DFT results

## orthorhombic YCoSn(101) surface (Pnma)
RPBE results
adsorption energy of intact NH3 (RPBE): -0.74 eV

## cubic Lu3TlC(210) surface (Pm-3m)
r2SCAN results
surface energy per unit area: 1.78 J/m²

## CdS (P63mc)
r2SCAN+rVV10 results
calculated energy band gap: 1.54 eV
measured: CdS (sphalerite, F-43m): band gap = 2.42 eV (298 K)

## orthorhombic HgCd2SeS2(310) surface (Cmc21)
r2SCAN+rVV10 results
surface energy per unit area: 0.42 J/m²

## Tb2Pt2Pb (P4/mbm)
r2SCAN results
shear modulus of elasticity: 38 GPa
Young modulus: 102 GPa

## tetragonal Ca2Pt7InP3(114) surface (I-4m2)
r2SCAN results
vacuum work function: 4.49 eV

## La3AuCl3 (I4132), (110) surface
r2SCAN results
remark: on the LaCl2 side of (110), next to La
activation barrier Ea for CH4(ads) dissociation calculated with the r2SCAN functional: 0.58 eV
dissociative adsorption barrier of gas-phase CH4 (r2SCAN): 0.397 eV
r2SCAN dissociative adsorption energy of CH4 (adjacent fragments): -1.06 eV
r2SCAN transition-state energy for CH4 dissociation: 0.40 eV

## baddeleyite-type NbON (P21/c)
HSE06 results
calculated energy band gap: 2.77 eV
measured: NbON (P21/c): band gap = 2.1 eV (film)

## trigonal Cu2PdTe6 (P-31m)
r2SCAN+rVV10 results
total magnetic moment per atom: 0.00 μ_B/atom

## orthorhombic Sc3RuC4(001) surface (Immm)
r2SCAN+rVV10 results
surface energy per unit area: 2.14 J/m²

## tetragonal NaZn2GaSe4 (I-42m)
r2SCAN+rVV10 results
heat of formation: -0.86 eV per atom

## orthorhombic Y3Al4 (Cmcm), elements: metals
r2SCAN results
remark: another defect is cheaper
formation energy E_f of the most favorable swap defect between two different elements: 2.17 eV

## triclinic Nb2MoO8 (P1)
r2SCAN results
bulk modulus B0: 140 GPa

## monoclinic La7Cu16FeO32 (C2)
HSE06 results
remark: the magnetic order is undecided
maximum local magnetic moment: 4.06 μ_B
magnetization: 0.05 T
energy change from FM to the most stable non-FM ordering: -18 meV per magnetic atom

## rhombohedral GdSbI6 (R3)
r2SCAN+rVV10 results
density ρ: 5.12 g/cm^3
signed distance to the hull of all other phases (positive above): 2 meV atom⁻¹
cohesive energy: 2.95 eV per atom

## orthorhombic GdCl3 (Cmcm)
r2SCAN results
bulk modulus B0: 22 GPa